## GaAl2B2As5 (Imm2), -1% uniaxial strain along [100]
DFT-r2SCAN results
cell volume per atom: 18.8 Å3/atom

## C15 MgZn2
SevenNet-l3i5 (machine-learned potential) results
cell volume per atom: 16.9 Å3/atom
experimental value: MgZn2 (P63/mmc): volume 16.23 Å³/atom (diffraction)

## Ge1 Pd4 Si1 (P-6m2, hexagonal), P = 6 GPa
MACE-MPA-0 (machine-learned potential) results
cell volume per atom: 14.4 Å3/atom

## Ca1 Mn2 Sb2 (P-3m1, trigonal), P = 2 GPa
DFT-r2SCAN results
cell volume per atom: 25.4 Å3/atom

## Al1 Sb1 (Cmcm, orthorhombic)
DFT-PBEsol results
cell volume per atom: 22.9 Å3/atom
experimental value: Al1 Sb1 (F-43m): volume 28.86 Å³/atom (diffraction)

## Dy1 Ni4 P2 (P42/mnm, tetragonal)
DFT-PBE results
cell volume per atom: 12.9 Å3/atom

## Ag4 Cd3 Sc1 (Im-3m, cubic)
PET-OMat-S (machine-learned potential) results
cell volume per atom: 19.8 Å3/atom

## Ga4 Pd4 Sr1 Zr1 (P4mm, tetragonal)
DFT-PBE results
cell volume per atom: 18.9 Å3/atom

## Ge1 Pt2 Si1 (Pmn21, orthorhombic)
DFT-PBE results
cell volume per atom: 16.1 Å3/atom

## Mg1 O2 Zn1 (R3m, rhombohedral), +1% (0001) biaxial strain
MACE-MPA-0 (machine-learned potential) results
cell volume per atom: 12.5 Å3/atom

## cubic BaZrO3 (Pm-3m), +0.75% uniaxial strain along [001]
DFT-r2SCAN results
cell volume per atom: 14.9 Å3/atom
experimental value: unstrained BaZrO3 (Pm-3m): volume 14.73 Å³/atom (diffraction)

## MoRe (P3m1), at 8 GPa
PET-OMAD-S (machine-learned potential) results
cell volume per atom: 14.7 Å3/atom